First-principles data

formula; space group; system; method; remark; highest zone-center phonon [cm⁻¹]; experiment
Sc3BBi; Pm-3m; -; MACE-MPA-0 (machine-learned potential); without LO-TO splitting; 356; -
NiCuAl; P3m1; -; EAM (force field); "doubtful: it relaxed to a cell whose proportions differ from the given one's by over 8%; without LO-TO splitting"; 250; -
HfAgGe; I4/mmm; -; PET-OMat-S (machine-learned potential); without LO-TO splitting; 202; -
CrTaN2; P-6m2; -; PET-OMat-S (machine-learned potential); "not the ground state; without LO-TO splitting"; 664; -
ZnCu3O4; Imm2; -; MACE-MPA-0 (machine-learned potential); without LO-TO splitting; 460; -
Sn2HfPb3O9; P4/mmm; -; SevenNet-l3i5 (machine-learned potential); without LO-TO splitting; 716; -
Sb2Te3; R-3m; -; SevenNet-0+D3(BJ) (machine-learned potential); without LO-TO splitting; 168; highest zone-centre phonon 165.3 cm⁻¹ (rhombohedral layered tetradymite type, single crystal, 300 K, Raman spectroscopy)
wurtzite CuCl; P63mc; -1.5% biaxial strain in the (0001) plane; GGA-PBEsol; without LO-TO splitting; 283; unstrained CuCl (F-43m): highest zone-centre phonon 173 cm⁻¹ (single crystal, 80 K, Raman)
ZnSn2S3; P3m1; -; MACE-MPA-0 (machine-learned potential); without LO-TO splitting; 296; -
Mg2TiGeO6; R3; -; rigid-ion Morse (force field); without LO-TO splitting; 818; -
In2PAs; P-4m2; +1.2% shear strain between [110] and [001]; PET-OMAD-S (machine-learned potential); without LO-TO splitting; 298; -
Al2YLaO6; P-3m1; -; MACE-MPA-0 (machine-learned potential); without LO-TO splitting; 840; -
GeSiC2; P3m1; -; GGA-PBEsol; without LO-TO splitting; 798; -
MoSeTe; P63mc; at 2 GPa; rev-vdW-DF2; without LO-TO splitting; 319; -
MnTiZn2O6; P4/mmm; -; PET-OMat-S (machine-learned potential); "not the ground state; without LO-TO splitting"; 755; -
Sn4C3Ge; P-4m2; -; PET-OMAD-S (machine-learned potential); without LO-TO splitting; 573; -
Cu4AgPt; Cm; -; EAM (force field); without LO-TO splitting; 239; -
2H-GaCuO2; -; +2% biaxial strain in the (0001) plane; PET-OMAD-S+D3(BJ) (machine-learned potential); without LO-TO splitting; 755; unstrained GaCuO2 (rhombohedral delafossite, R-3m): highest zone-centre phonon 729 cm⁻¹ (Raman spectroscopy)
P-AuBr; -; -; PBE+D3(BJ); without LO-TO splitting; 240; -
GeSi7; P-43m; -3.6% biaxial strain in the (001) plane; GFN1-xTB (tight binding); without LO-TO splitting; 472; -
ZrCo2Si6; I4/mmm; -; GGA-PBE; without LO-TO splitting; 398; -
FeMnGd2Si2; P-4m2; -; SevenNet-l3i5 (machine-learned potential); without LO-TO splitting; 364; -
BAs; -; 2D form; GGA-PBEsol; without LO-TO splitting; 835; -
GeSiO4; P2; -1.5% uniaxial strain along [001], other dimensions held; GGA-PBEsol; without LO-TO splitting; 1085; -
CrCoF2Cl2; Cmmm; -; MACE-MPA-0 (machine-learned potential); without LO-TO splitting; 361; -
rock-salt MgSe; Fm-3m; -; GGA-PBEsol; without LO-TO splitting; 190; -
Cd4MgSe2Te3; Imm2; -; PET-OMAD-S (machine-learned potential); without LO-TO splitting; 277; -
ZnZr3; Pmm2; -; GGA-PBEsol; without LO-TO splitting; 182; -
Sn2Cu3Au3; Amm2; -; PET-OMat-S (machine-learned potential); without LO-TO splitting; 172; -
AlRh2Ti; P4/mmm; -; RPBE; without LO-TO splitting; 293; -
Sn2CoPd; Pnnm; -; MACE-MPA-0 (machine-learned potential); without LO-TO splitting; 202; -
TiZrPb2O6; Pmm2; -; GGA-PBE; without LO-TO splitting; 729; -